Simulation summary

- intermetallic Ti3GaAl2 in P-3m1, No. 164: DFT-r2SCAN formation energy -0.33 eV/atom
- FeAsTe in P21/c, No. 14: r²SCAN+rVV10 formation energy -0.15 eV/atom
- CaGeN2 in I-42d, No. 122: DFT-r2SCAN formation energy -0.79 eV/atom
- AgHg2AlTe4 (silver mercury aluminum telluride) in Pmn21, No. 31: HSE06+D3 formation energy -0.28 eV/atom
- Zr33Te31 (zirconium telluride) in Cm, No. 8, no spin: DFT-r2SCAN formation energy -0.94 eV/atom
- Ag3GeO4 in P-43n, No. 218: DFT-r2SCAN formation energy -0.76 eV/atom
- Heusler ScAu2Al: r²SCAN+rVV10 formation energy -0.73 eV/atom
- LaGa2 in P6/mmm: DFT-r2SCAN formation energy -0.82 eV/atom [observed: formation enthalpy -207 kJ/mol (298.15 K, liquid gallium solution calorimetry)]
- Cu3IO4 in Fm-3m: DFT-r2SCAN formation energy -0.59 eV/atom
- SrCaSi3 (strontium calcium silicide) in Cmcm, No. 63: DFT (LDA) formation energy -0.52 eV/atom
- Y2MnFeO6 (yttrium manganese iron oxide) in P21/c, No. 14: r²SCAN+U formation energy -2.95 eV/atom
- Lu2TiO5 in Cmcm: DFT-HSE06 formation energy -3.48 eV/atom
- Zr2Tc3Si4 (zirconium technetium silicide) in P21/c, No. 14: DFT-r2SCAN formation energy -0.79 eV/atom
- intermetallic Ta11Ru4 in P42/mnm, No. 136: DFT-PBEsol formation energy -0.25 eV/atom
- PbTiO4 (lead titanium oxide) in I41md, No. 109: DFT-HSE06 formation energy -1.89 eV/atom
- CaCu5-type LaCu5: DFT-r2SCAN formation energy -0.14 eV/atom [observed: formation enthalpy -75.7 kJ/mol (298 K)]
- Co5Te4O11Cl4 in P-1, No. 2: r²SCAN+U+rVV10 formation energy -1.20 eV/atom
- ordered AgTe0.5S1.5 in Cc, No. 9: r²SCAN+rVV10 formation energy -0.09 eV/atom
- HfNbN3 (hafnium niobium nitride) in Pnma, No. 62: DFT-HSE06 formation energy -1.26 eV/atom
- Nb2NiSe5 in Cmcm: r²SCAN+rVV10 formation energy -0.85 eV/atom
- Ti8C3N2 in C2/m: DFT-r2SCAN formation energy -1.18 eV/atom
- In2O3 (indium oxide) in Pnma, No. 62: DFT-r2SCAN formation energy -1.63 eV/atom [observed: In2O3 (cubic, Ia-3): formation enthalpy -925.79 kJ/mol (298.15 K)]
- Bi17In6GaO36 (bismuth indium gallium oxide) in P1, No. 1: r²SCANh formation energy -1.36 eV/atom
- intermetallic CaPd2Ag in I4/mmm, No. 139: DFT-r2SCAN formation energy -0.47 eV/atom
- Ba3SiI2 in Fddd, No. 70: r²SCAN+rVV10 formation energy -1.34 eV/atom
- intermetallic Li2Sr3Sn5 in P4/mbm, No. 127: DFT-r2SCAN formation energy -0.59 eV/atom
- intermetallic Fe53Bi in R32, No. 155: DFT-r2SCAN formation energy 0.16 eV/atom
- GaOF in P41212, No. 92: DFT-r2SCAN formation energy -2.44 eV/atom
- Ni24Ge8C in P4/mmm, No. 123, no spin: DFT-r2SCAN formation energy -0.14 eV/atom
- LiAg3O2 in Ibam: DFT-r2SCAN formation energy -0.67 eV/atom
- NiIrGe2 in Pmn21: DFT-r2SCAN formation energy -0.34 eV/atom
- Os2Si3 (osmium silicide) in P-4c2, No. 116: r²SCAN+rVV10 formation energy -0.41 eV/atom [observed: Os2Si3 (Pbcn): formation enthalpy -49.5 kcal/mol, or -0.429 eV/atom (298 K)]